Computed values

We ran BEEF-vdW on tetragonal indium(II) telluride (space group I4/mcm) and found that its cell volume per atom is 35.3 Å³ per atom. In experiments on InTe (Fm-3m), the volume is 29.22 Å³/atom (diffraction). When cubic perovskite strontium tin oxide is calculated with LDA (VWN), the average electron effective mass is 0.20 m_0. We ran r2SCAN on Rb2LaInTe4 (space group P2/m) and found that its heat of formation is -1.23 eV per atom. When UPt (space group Cmcm) (+3.6% biaxial strain in the (001) plane, other dimensions held) is calculated with WC (remark: doubtful: a label or description may not fit the structure that was computed), the largest single-site spin moment (m<sub>max</sub>) is 1.091 μB. We ran vdW-DF2 on Fe<sub>7</sub>Co<sub>3</sub> (space group P3m1) and found that its net magnetization is 2.22 Bohr magnetons per atom. As measured, Fe0.7Co0.3 (alloy, bcc, Im-3m) has a saturation moment per atom of 2.45 μB. We ran TASK on PbGe<sub>2</sub>Si<sub>5</sub> (space group Pmm2) (at 8 GPa) (remark: doubtful) and found that its refractive index at 589 nm is 3.982 and its optical extinction coefficient at a wavelength of 589 nm is 0.193. We ran r2SCAN+rVV10 on V<sub>2</sub>MoTe<sub>6</sub> (space group P-6m2) and found that its net magnetization is 0.22 Bohr magnetons per atom. When CoIrSb2O8 (space group P-1) is calculated with r2SCAN, the maximum distance from O to its first-shell neighbors is 2.103 Å.